## zinc-blende SnC (F-43m)
r²SCAN results
V/N: 16 Å³/atom

## ordered GeS$_{1.75}$Se$_{0.25}$ (#160)
SevenNet-l3i5 (machine-learned potential) results
V/N: 21 Å³/atom

## Nb3VO8 (P2/m), -3% biaxial strain in the (001) plane
SevenNet-0 (machine-learned potential) results
V/N: 12 Å³/atom

## SnSb$_2$O$_6$ (#146), R3 ordering, 45% unlike pairs
GGA-PBEsol results
V/N: 15 Å³/atom

## β-gallia, under biaxial strain of +1% in the (001) plane
MACE-MPA-0 (machine-learned potential) results
V/N: 11 Å³/atom
expt.: unstrained Ga2O3 (C2/m): volume = 10.44 Å³/atom (273 K, diffraction)

## HfTa4NbC6 (P3m1), +2.4% uniaxial strain along [11-20]
GGA-PBEsol results
V/N: 11 Å³/atom

## 2H-TaS2 (P63/mmc)
LDA results
V/N: 18 Å³/atom
expt.: volume = 19.18 Å³/atom (diffraction)

## Cs$_5$NaSe$_3$ (cesium sodium selenide) (#189)
GGA-PBE results
V/N: 48 Å³/atom

## ordered Zn$_{0.75}$Cd$_{0.25}$S$_{0.5}$Se$_{0.25}$Te$_{0.25}$ (#8), under biaxial strain of +0.5% in the (001) plane
Stillinger-Weber (force field) results
V/N: 24 Å³/atom

## ordered In$_{0.5}$Al$_{0.25}$Ga$_{0.25}$P$_{0.75}$As$_{0.25}$ (#25), pressure: 3 GPa
GGA-PBE results
V/N: 23 Å³/atom

## Li$_2$MnP$_2$O$_8$ (#15)
PBE+U results
V/N: 12 Å³/atom

## intermetallic Fe$_3$PdNi$_2$ (#12)
PET-OMat-S (machine-learned potential) results
V/N: 12 Å³/atom

## SnGe3Te4 (C2/m)
AM05 results
V/N: 27 Å³/atom

## LiNiSbO4 (Imma)
PBE+U results
V/N: 12 Å³/atom

## nickel trialuminide (NiAl$_3$) (#166), -0.75% uniaxial strain parallel to [0001]
EAM (force field) results
remark: doubtful: it relaxed to a cell whose proportions differ from the given one's by over 8%
V/N: 14 Å³/atom

## Si$_7$C$_3$ (#160), under biaxial strain of +1.5% in the (0001) plane
MEAM (force field) results
V/N: 14 Å³/atom

## CsCrFe$_4$O$_7$ (cesium chromium iron oxide) (#36)
PBE+U results
V/N: 13 Å³/atom

## potassium scandium tetrafluoride (KScF$_4$) (#119)
GGA-PBEsol results
V/N: 16 Å³/atom
expt.: KScF4 (C2/m): volume = 16.71 Å³/atom (293 K, diffraction)

## WMoSiN (#25), +3% uniaxial strain parallel to [010]
PET-MAD-S 1.6 (machine-learned potential) results
V/N: 13 Å³/atom

## Pt$_5$PdGe$_2$Si (#38)
SevenNet-0 (machine-learned potential) results
V/N: 16 Å³/atom

## ZrTa$_2$NbN$_4$ (zirconium tantalum niobium nitride) (#65)
GGA-PBE results
V/N: 11 Å³/atom

## layered lithium cobaltate (#166)
GGA-PBEsol results
V/N: 8 Å³/atom
expt.: volume = 8.06 Å³/atom (diffraction)

## ordered W$_{0.5}$Mo$_{0.5}$O$_3$ (#11), under biaxial strain of +1.5% in the (001) plane
rev-vdW-DF2 results
V/N: 13 Å³/atom

## MgCd$_5$S$_6$ (magnesium cadmium sulfide) (#157), +2% uniaxial strain parallel to [0001]
GGA-PBEsol results
V/N: 25 Å³/atom